* SrLaNi2N2 (space group P-4m2): r²SCAN+SOC D(E) averaged from about 0.2 eV below to about 0.2 eV above EF 0.262 states/eV per atom, maximum local spin moment 0.410 μ_B, largest absolute orbital contribution to an atom's magnetic moment 0.033 μ_B
* NiB2 (space group P63/mmc): PET-MAD-S 1.6 (machine-learned potential) (remark: without LO-TO splitting) ω_max(Γ) 681 cm⁻¹
* Ge3C (space group P-3m1): HSE06 D(E) averaged from about 0.2 eV below to about 0.2 eV above EF 0.110 states/eV per atom, G_VRH 67.13 GPa, VRH-averaged elastic modulus E 164.4 GPa, C11 176.0 GPa, C12 56.53 GPa, C13 42.12 GPa
* A15 V3Sn (space group Pm-3n), -0.5% uniaxial strain along [110]: PBEsol (remark: without LO-TO splitting) ω_max(Γ) 266 cm⁻¹
* SiO2 (silicon dioxide) (space group P2_1): PET-OMAD-S (machine-learned potential) volume per atom 15.3 A^3/atom [observed: SiO2 (P3221): volume 12.56 Å³/atom (298 K, diffraction)]
* ScAlO3 (scandium aluminate) (space group Pmn2_1), at the lattice parameters of GaAlO3: DD-PBE0 calculated electronic band gap 6.69 eV
* Ni2CuIn (space group P4/mmm): PBEsol volume per atom 12.8 A^3/atom
* Ti2ZnN MAX phase, ε = +2.4% along [1-100], all other strain components zero: HSE06 D(E) averaged from about 0.2 eV below to about 0.2 eV above EF 0.330 states/eV per atom, elastic strain energy 7.725 meV atom⁻¹, uniaxial tensile stress (negative in compression) 7.684 GPa
* Ga2AlP3 (space group P3m1): PBEsol minimum optical phonon frequency ω_min at the Γ point (imaginary modes negative) 49.34 cm⁻¹
* Sr2GeTe5 (space group Cm): optB88-vdW calculated electronic band gap 0.00 eV
* Al3P2As (space group P3m1): WC volume per atom 21.3 A^3/atom
* BaVF6 (space group R-3m): HSE06 maximum local spin moment 0.837 μ_B
* Sr6GeO8 (space group Fm-3m): rigid-ion Morse (force field) bulk elastic modulus 77 GPa
* TiPt5 (space group Cmmm): HSEsol D(E) averaged from about 0.2 eV below to about 0.2 eV above EF 0.559 states/eV per atom
* In3Ga2P2As3 (space group C2), at the lattice parameters of In3Ga2P2Sb3: PBEsol calculated electronic band gap 0.00 eV
* RbSnP (space group R3m): r²SCAN+D3(BJ) (remark: doubtful: it includes the strain energy of another functional's geometry) formation energy from the elements -0.45 eV/atom